DFT results

## Mg3Au2In3Ge [Cm]
HSE06 results
heat of formation: -0.24 eV/atom

## V2WSi6 [C222], neutral W vacancy, 36-atom cell, from the pure elements
rev-vdW-DF2 results
remark: doubtful: it includes the strain energy of another functional's geometry
E_f: 2.44 eV

## monoclinic lanthanum tantalate, carbon atom occupying an oxygen lattice site (C_O) (site 3 of 4), x_C = 6.25%
PBEsol+SOC results
calculated energy gap between occupied and unoccupied states: 0.690 eV

## rhombohedral Ru₄Ti₃Zn [R3̄m]
PBEsol results
K_0: 228 GPa

## rhombohedral HfMoNbO₆V [R3]
r2SCAN results
remark: doubtful: the cell and its end members may not have kept one structure
alloy formation enthalpy from the R3 parent compounds HfV₂MoO₆ and HfNb₂MoO₆: -30.16 meV per atom

## cubic ordered Mg₀.₂₅Zn₀.₇₅S [P4̄3m], bismuth atom occupying a sulfur lattice site (Bi_S), 1 of 16 replaced
PBE0-1/3 results
calculated energy gap between occupied and unoccupied states: 2.340 eV
total spin magnetic moment of the cell: 1 μB
maximum local spin moment: 0.366 μB

## Ca2Sc2Sb2P [I4/mmm], (100) surface, 12.1 Å film
r2SCAN results
work function: 3.25 eV

## orthorhombic AlV₅ [Cmmm]
r2SCAN results
K_0: 178 GPa

## trigonal Al₅NiSc₃ [P31m], neutral argon interstitial (Arᵢ), 27-site supercell
AM05 results
electronic density of states near the Fermi level (within about 0.4 eV): 0.413 states/eV per atom

## HfZrAuAg [P4mm], neutral Zr-on-Hf antisite, 32-atom cell
OFR2 results
electronic density of states near the Fermi level (within about 0.4 eV): 0.523 states/eV per atom

## triclinic Al₃As₆GaIn₂ [P1], germanium atom occupying a gallium lattice site (Ge_Ga), 1 of 4 replaced
r2SCAN results
calculated largest eigenvalue gap in the neighborhood of the Fermi level: 0.835 eV
calculated energy gap between occupied and unoccupied states: 0.000 eV

## rhombohedral lanthanum titanium trioxide [R3̄c], neutral vacant oxygen site (Va_O), 30-site supercell
r2SCAN results
electronic density of states near the Fermi level (within about 0.4 eV): 0.474 states/eV per atom

## Pd6CuZn2 [Fmmm], (100) surface, 4.0 Å film
HSE06 results
remark: doubtful: it includes the strain energy of another functional's geometry
surface energy σ: 1.45 J m⁻²

## orthorhombic AgCNS [Pnnm]
evGW0@PBEsol results
calculated largest eigenvalue gap in the neighborhood of the Fermi level: 3.717 eV
calculated energy gap between occupied and unoccupied states: 3.717 eV
measured: AgCNS (C2/c): band gap 3.4 eV (powder, nanostructure, diffuse reflectance)

## monoclinic Bi₂Sb₂Se₃Te₃ [P2/m]
LDA results
volume per atom: 29.4 Å³/atom

## TaNb4CN4 [I4mm], (110) surface, 4.4 Å film
PBEsol results
surface energy σ: 1.43 J m⁻²